First-principles data

- SrNiGa3 in I4mm: PBEsol+DMFT largest lasting magnetic moment of any d shell in the paramagnetic regime 0.057 μ_B, maximum instantaneous local moment of a d shell 0.965 μ_B, quasiparticle mass enhancement factor m*/mb 1.102
- CaF2 in Fm-3m: r²SCAN lattice constant a 5.439 Å, mass per unit volume 3.223 g cm⁻³, average nearest-neighbour interatomic distance 2.355 Å, shortest center-to-vertex distance in the F coordination polyhedron 2.355 Å, longest center-to-vertex distance in the F coordination polyhedron 2.355 Å [lab value: a = 5.464 Å (fluorite, 302 K, x-ray powder diffraction), density = 3.18 g/cm³ (CaF2 type)]
- HfNbSi4C6 in Cm: HSE06 formation energy from the elements 0.0 eV/atom
- SrMgCu2 in R3m, on the lattice of SrMgZn2: r²SCAN (remark: doubtful) Drude ħω_p (c-axis component) 3.603 eV
- MgTe in F-43m, -1.2% uniaxial strain along [001]: GGA-PBEsol mean atomic volume 33 Å³/atom [lab value: unstrained MgTe (P63mc): volume = 33.00 Å³/atom (diffraction)]
- CsCuSi2 in P42/mmc: GGA-PBEsol mean atomic volume 45 Å³/atom
- Ca3Li2Al in P4/mmm: GGA-PBEsol c-axis resistivity–mean free path product 18.23 10⁻¹⁶ Ω m²
- Ba2Nb2O7 in C2/m, at 4 GPa: r²SCAN (remark: without LO-TO splitting) maximum zone-center phonon frequency (no LO-TO splitting) 880 cm-1
- InAl3AsBi3 in Amm2: MGGAC orientationally averaged effective hole mass (harmonic average) 0.125 mₑ
- LuRhH6 in R-3m: LDA stiffness matrix element C13 57.93 GPa, stiffness matrix element C33 151.8 GPa, stiffness matrix element C44 42.72 GPa, Voigt-Reuss-Hill Poisson ratio ν_VRH 0.265, longitudinal sound velocity vl (polycrystalline) 4.587 km/s, polycrystalline transverse sound velocity 2.594 km/s
- Rb2AsAgCl6 in Fm-3m, on the lattice of Rb2ScAgCl6: GGA-PBEsol lowest q = 0 optical phonon frequency ν_opt (minus sign if imaginary) -27.11 cm-1
- B19 MoRh: PET-MAD-S 1.6 (machine-learned potential) (remark: without LO-TO splitting) maximum zone-center phonon frequency (no LO-TO splitting) 218 cm-1